First-principles data

compound; symmetry; case; functional; remark; result; lab value
tetragonal ordered Sr0.5Ca0.5RuO3; P4/mmm, no. 123; lattice parameters set to SrCaSn2O6 values; r²SCAN; -; total magnetic moment per atom 0.4 μ_B/atom; -
rhombohedral Mg3Al2O6 (magnesium aluminum oxide); R3m, no. 160; -; MACE-MPA-0 (machine-learned potential); -; "G_Hill 45.86 GPa; aggregate Young's modulus Y (VRH) 125.2 GPa; C11 221.8 GPa; C12 153.4 GPa; C13 95.96 GPa; C33 257.5 GPa"; -
Mg2Hf2SbAs; Cmcm; +0.5% biaxial strain in the (001) plane; r2SCAN+D3(BJ)-ATM; -; volume per atom 21 A^3/atom; -
Fe2PdCo6; C2/m; -; SevenNet-0 (machine-learned potential); -; "G_Hill 45.46 GPa; aggregate Young's modulus Y (VRH) 126.1 GPa; isotropic Poisson ratio (VRH) 0.387; speed of sound (longitudinal, polycrystalline) 5.188 km s⁻¹; polycrystalline shear wave velocity 2.227 km s⁻¹; Debye temperature ΘD from the average sound velocity 331.9 K"; -
hexagonal silicon diselenide; P63/mmc, no. 194; -; rVV10; -; "theoretical density 4.801 g cm⁻³; average nearest-neighbor distance ⟨dNN⟩ 2.609 Å; lattice constant a 3.573 Å; unit-cell parameter c 11.64 Å; minimum distance from Si to any other atom 2.609 Å"; SiSe2 (phase not stated): density 3.665 g/cm³
antiperovskite Ba3SnO; -; -; r²SCAN; -; formation energy -1.6 eV per atom; -
tetragonal intermetallic NbMoCo6; P4/mmm, no. 123; -; r²SCAN; -; bulk modulus B0 219 GPa; -
rhombohedral CH6BF4N3; R3m, no. 160; at a pressure of 1 GPa; r2SCAN+D3(BJ); -; volume per atom 8 A^3/atom; CH6BF4N3 (R3m) at ambient pressure: volume 9.73 Å³/atom (diffraction)
orthorhombic intermetallic MnCo5Tl6; Cmmm, no. 65; +1% equibiaxial strain in (001); PBEsol; -; total magnetic moment per atom 0.6 μ_B/atom; -
monoclinic ordered Ti0.5Hf0.5SnS4; P2/m, no. 10; -; rev-vdW-DF2; -; formation energy -1.0 eV per atom; -
monoclinic Pb2Zr3O8 (lead zirconium oxide); C2/m, no. 12; -; r²SCAN; -; formation energy -2.9 eV per atom; -
orthorhombic C2H3P; Cmc21, no. 36; at a pressure of 1.5 GPa; rVV10; without LO-TO splitting; maximum zone-center phonon frequency (no LO-TO splitting) 2952 1/cm; -